[DFT (r2SCAN)] V4ZrCN4 [R3m, no. 160], at a pressure of 7.5 GPa: electronic DOS in a window of about ±0.2 eV centered on the Fermi energy = 0.632 states/eV per atom
[DFT (LDA)] lanthanum manganese chromium germanide (LaMnCrGe2) [I-4m2, no. 119] (remark: not the ground state): electronic DOS in a window of about ±0.2 eV centered on the Fermi energy = 1.200 states/eV per atom, near-EF spin polarization = 7.18 %, max. atomic spin moment ms = 3.190 Bohr magnetons
[DFT (PBE)] intermetallic PdAu [R-3m, no. 166] (remark: doubtful): electronic DOS in a window of about ±0.2 eV centered on the Fermi energy = 0.678 states/eV per atom
[DFT (PBE)] intermetallic MgCuZn2 [Fm-3m, no. 225]: electronic DOS in a window of about ±0.2 eV centered on the Fermi energy = 0.231 states/eV per atom, ⟨vF⟩ = 12.35 10⁵ m/s
[DFT (PBE)] ordered Hf0.5Zr0.5N [P-6m2, no. 187]: electronic DOS in a window of about ±0.2 eV centered on the Fermi energy = 0.270 states/eV per atom, modulus of rigidity (Hill average) = 151.7 GPa, E_Hill = 379.6 GPa, elastic stiffness coefficient c11 = 494.6 GPa, elastic stiffness coefficient c12 = 143.3 GPa, elastic stiffness coefficient c13 = 120.0 GPa
[PW91] TaMo3As4 [P-6m2]: electronic DOS in a window of about ±0.2 eV centered on the Fermi energy = 0.407 states/eV per atom
[GFN1-xTB (tight binding)] rock-salt GeC [Fm-3m, no. 225]: electronic DOS in a window of about ±0.2 eV centered on the Fermi energy = 0.469 states/eV per atom, ⟨vF⟩ = 5.409 10⁵ m/s, energy difference ΔE with respect to the R-3m phase = 1039 meV per atom
[PBEsol+U] SeMoO6 [P4/mmm, no. 123]: electronic DOS in a window of about ±0.2 eV centered on the Fermi energy = 0.453 states/eV per atom
[DFT (LDA)] AuLiGa [F-43m]: electronic DOS in a window of about ±0.2 eV centered on the Fermi energy = 0.415 states/eV per atom, ⟨vF⟩ = 9.024 10⁵ m/s, elastic stiffness coefficient c11 = 78.68 GPa, elastic stiffness coefficient c12 = 72.97 GPa, elastic stiffness coefficient c44 = 0.10 GPa
[DFT (PBEsol)] intermetallic EuAu2Sn [Fm-3m, no. 225] (remark: doubtful): electronic DOS in a window of about ±0.2 eV centered on the Fermi energy = 1.045 states/eV per atom, near-EF spin polarization = 65.88 %
[DFT (r2SCAN)] Ru6CN2 [P312], on the lattice of Ta6CN2: electronic DOS in a window of about ±0.2 eV centered on the Fermi energy = 1.306 states/eV per atom
[DFT (PBE)] tungsten titanium carbide (WTi4C5) [R-3m, no. 166], -2.25% (0001) biaxial strain: electronic DOS in a window of about ±0.2 eV centered on the Fermi energy = 0.208 states/eV per atom, E(ε) − E(0) = 19.83 meV per atom, average in-plane stress (σxx + σyy)/2 (tensile > 0) = -14.52 GPa
[DFT (PBE)] intermetallic NiAuCu2Sn4 [P3m1, no. 156]: electronic DOS in a window of about ±0.2 eV centered on the Fermi energy = 0.345 states/eV per atom, modulus of rigidity (Hill average) = 34.57 GPa, E_Hill = 91.84 GPa, elastic stiffness coefficient c11 = 123.8 GPa, elastic stiffness coefficient c12 = 83.36 GPa, elastic stiffness coefficient c13 = 59.21 GPa
[DFT (PBE)] A15 Mo3Os, +1.2% (001) biaxial strain: electronic DOS in a window of about ±0.2 eV centered on the Fermi energy = 1.035 states/eV per atom
[DFT (PBE)] body-centered cubic K: electronic DOS in a window of about ±0.2 eV centered on the Fermi energy = 0.738 states/eV per atom, ⟨vF⟩ = 8.365 10⁵ m/s, modulus of rigidity (Hill average) = 1.29 GPa, E_Hill = 3.47 GPa, elastic stiffness coefficient c44 = 2.84 GPa; vs expt.: shear modulus = 1.3 GPa (bcc), Young's modulus = 3.52 GPa, C44 = 1.9 GPa (bcc, 298 K)
[DFT (PBEsol)] RuCo3Si4 [R3]: electronic DOS in a window of about ±0.2 eV centered on the Fermi energy = 0.590 states/eV per atom, near-EF spin polarization = -43.35 %, max. atomic spin moment ms = 0.276 Bohr magnetons
[DFT (PBE)] NiPt [R-3m]: electronic DOS in a window of about ±0.2 eV centered on the Fermi energy = 1.454 states/eV per atom, near-EF spin polarization = -67.82 %, max. atomic spin moment ms = 0.848 Bohr magnetons, energy difference ΔE with respect to the P4/mmm phase = 38.26 meV per atom; vs expt.: Ni0.5Pt0.5 (alloy, Fm-3m): ordered moment = 0.28 μB (for Ni, magnetic diffuse neutron scattering)
[DFT (r2SCAN)] cobalt silicide (CoSi) [Pmmn, no. 59]: electronic DOS in a window of about ±0.2 eV centered on the Fermi energy = 0.342 states/eV per atom, ⟨vF⟩ = 4.230 10⁵ m/s, near-EF spin polarization = -21.21 %, max. atomic spin moment ms = 0.669 Bohr magnetons
[DFT (PBE)] intermetallic FeCoPtNi [Pmmm, no. 47], +1% (001) biaxial strain: electronic DOS in a window of about ±0.2 eV centered on the Fermi energy = 0.722 states/eV per atom, near-EF spin polarization = -52.86 %, max. atomic spin moment ms = 2.917 Bohr magnetons, E(ε) − E(0) = 2.440 meV per atom, average in-plane stress (σxx + σyy)/2 (tensile > 0) = 3.053 GPa
[DFT (r2SCAN)] WC-type MoP: electronic DOS in a window of about ±0.2 eV centered on the Fermi energy = 0.361 states/eV per atom, ⟨vF⟩ = 6.591 10⁵ m/s
[TPSS] intermetallic AuCuSn2 [P-3m1, no. 164], under uniaxial strain of -3.6% in the [0001] direction: electronic DOS in a window of about ±0.2 eV centered on the Fermi energy = 0.312 states/eV per atom, ⟨vF⟩ = 11.70 10⁵ m/s
[optB88-vdW] Y2VAs2O2 [P-6m2, no. 187], at a pressure of 2.5 GPa: electronic DOS in a window of about ±0.2 eV centered on the Fermi energy = 0.449 states/eV per atom, near-EF spin polarization = 55.20 %, max. atomic spin moment ms = 1.586 Bohr magnetons
[DFT (PBE)] ordered MnS0.5Se0.5 [P3m1, no. 156] (remark: not the ground state; doubtful): electronic DOS in a window of about ±0.2 eV centered on the Fermi energy = 0.343 states/eV per atom, near-EF spin polarization = -36.74 %
[vdW-DF-cx] hafnium tungsten molybdenum nitride (HfWMo2N4) [P2/m, no. 10]: electronic DOS in a window of about ±0.2 eV centered on the Fermi energy = 0.443 states/eV per atom